According to GGA-PBEsol, Ga4BSb5 (space group Imm2) has a volume of 26.1 Å3/atom. According to v2-sregTM, ZnAg₃V₂ (space group P4/mmm) (on the lattice of V2Pt3Zn) has a density of states within about 0.2 eV of the Fermi energy of 0.936 states/eV per atom. At the GGA-PBEsol level, InPdCoSc (space group F4̄3m) shows a density of states within about 0.2 eV of the Fermi energy of 0.555 states/eV per atom, a mean Fermi speed of 4.149 10⁵ m/s, a spin polarization near the Fermi level of -1.84 %, a Voigt–Reuss–Hill shear modulus of 50.73 GPa, a Young's modulus (Voigt–Reuss–Hill average) of 135.1 GPa and a highest spin magnetic moment among all atomic sites of 0.877 Bohr magnetons. According to GGA-PBEsol, AlMoSi (space group Fdd2) has a polycrystalline longitudinal sound velocity of 7.544 km s⁻¹, a transverse sound velocity vt of the polycrystalline aggregate of 4.333 km s⁻¹ and a Debye temperature from elastic wave velocities of 593.5 K. At the LDA level, Cd₄MgSeTe₄ (space group Imm2) (remark: doubtful: it includes the strain energy of another functional's geometry) shows an E_f of -0.49 eV per atom. At the PBEsol+SOC level, Ti3Pt2CoAl3 (space group P-62m) shows a density of states within about 0.2 eV of the Fermi energy of 0.578 states/eV per atom. At the HSE06 level, ordered ZnS₀.₇₅Te₀.₂₅ (space group R3m) (-1.5% uniaxial strain along [0001]) shows an average transverse strain of 0.366 %. At the r²SCAN level, ordered AlAs₀.₂₅Sb₀.₇₅ (space group Pmm2) shows an E_f of -0.34 eV per atom. According to HSE06, BaO₃ (space group Aea2) has a mass per unit volume of 4.536 g/cm^3, a nearest-neighbor distance averaged over all atoms of 1.746 Å, a unit-cell parameter b of 7.061 Å, a unit-cell parameter c of 6.382 Å and a mean distance between the barium site and the 12 closest atoms of 2.980 Å. At the MACE-MPA-0 (machine-learned potential) level, ordered PbS₀.₆Se₀.₄ (space group Immm) shows a Voigt–Reuss–Hill shear modulus of 23.19 GPa, a Young's modulus (Voigt–Reuss–Hill average) of 59.79 GPa, a νH of 0.289, a polycrystalline longitudinal sound velocity of 3.222 km s⁻¹, a transverse sound velocity vt of the polycrystalline aggregate of 1.756 km s⁻¹ and a Debye temperature from elastic wave velocities of 190.9 K. According to r2SCAN+rVV10, BaGe₂Br₆ (space group C2/m) has a calculated direct gap Eg,dir of 2.803 eV. According to HSE06, cubic cesium silver antimony bromide has a mass per unit volume of 4.473 g/cm^3, a nearest-neighbor distance averaged over all atoms of 3.044 Å, a lattice constant a of 11.31 Å and a mean distance between the antimony site and the 6 closest atoms of 2.798 Å. As measured, it has a = 11.158 Å (single crystal, single-crystal X-ray diffraction). At the optB86b-vdW level, Ba2NiCuAs2 (space group P-6m2) (on the lattice of Ba2NiAuAs2) shows a density of states within about 0.2 eV of the Fermi energy of 0.641 states/eV per atom and a highest spin magnetic moment among all atomic sites of 0.059 Bohr magnetons. At the Stillinger-Weber (force field) level, Hg₂ZnTe₃ (space group I4̄m2) shows a frequency of the lowest Γ-point optical mode (negative values denote imaginary frequencies) of 44.27 cm^-1. According to PET-OMAD-S (machine-learned potential), Al₆RhBa (space group P4/mmm) has an E_f of -0.37 eV per atom. At the HSE06 level, AgIrS2 (space group R-3m) (on the lattice of AuIrS2) shows a calculated direct gap Eg,dir of 2.374 eV. According to AM05, AlCu₂Pt (space group I4̄m2) has an E_f of -0.49 eV per atom. At the BLYP level, Cr₆O (space group P3̄1m) shows a density of states within about 0.2 eV of the Fermi energy of 1.210 states/eV per atom. At the HSE06 level, AgGaTe2 (space group I-42d) (-2.25% uniaxial strain along [110]) shows a calculated direct gap Eg,dir of 1.227 eV, an E_strain of 2.532 meV atom⁻¹ and a uniaxial stress (+ tensile, − compressive) of -1.167 GPa. In the lab, unstrained AgGaTe2 (chalcopyrite, I-42d) shows a band gap of 1.32 eV (direct). According to GGA-PBEsol, KSePTe (space group Cc) has a B0 of 11 GPa. At the GGA-PBEsol level, BeCaSi (space group F4̄3m) (remark: without LO-TO splitting) shows a highest Γ-point phonon frequency of 353 cm^-1. At the r²SCAN level, SnIn₄O₈ (space group C2/m) shows a unit-cell parameter b of 3.337 Å, a unit-cell parameter c of 10.35 Å, a mass per unit volume of 6.269 g/cm^3, a nearest-neighbor distance averaged over all atoms of 2.052 Å, an angle β between the conventional lattice vectors a and c of 125.0 ° and an average distance d_avg from In to the 4 nearest atoms of 2.100 Å. At the HSE12s level, In₃Ge₂Bi₂ (space group C2/m) shows a frequency of the lowest Γ-point optical mode (negative values denote imaginary frequencies) of 25.62 cm^-1. According to GGA-PBEsol, Ir₅Ta (space group Cmmm) (+0.75% biaxial strain in the (001) plane) has a density of states within about 0.2 eV of the Fermi energy of 0.618 states/eV per atom, an E_strain of 3.125 meV atom⁻¹ and an average of the two in-plane principal stresses (tension taken as positive) of 4.557 GPa. At the r2SCAN+rVV10 level, Pt₂HfB₂ (space group I4/mmm) shows a volume of 12.4 Å3/atom. According to ωB97X, Na₃AsSe₄ (space group I4̄3m) (on the lattice of Na3PSe4) has a calculated direct gap Eg,dir of 6.239 eV. According to BLYP, NbSiBi (space group P4/nmm) has an E_f of 0.01 eV per atom. According to WC, B1 zinc selenide (remark: doubtful: it includes the strain energy of another functional's geometry) has an energy relative to zinc blende of 253.4 meV atom⁻¹. According to optB86b-vdW, NbHf (space group P2₁/m) has a volume of 19.6 Å3/atom. At the r²SCAN level, Cu₃Ni₄ (space group R3) (on the lattice of Pt4Cu3) (remark: without LO-TO splitting) shows a highest Γ-point phonon frequency of 154 cm^-1. According to LDA, Pd₂VTa (space group P4mm) has a density of states within about 0.4 eV of the Fermi energy of 0.881 states/eV per atom. At the r²SCAN level, Ti₂ZrHf₃N₆ (space group P6̄m2) shows a density of states within about 0.4 eV of the Fermi energy of 0.280 states/eV per atom.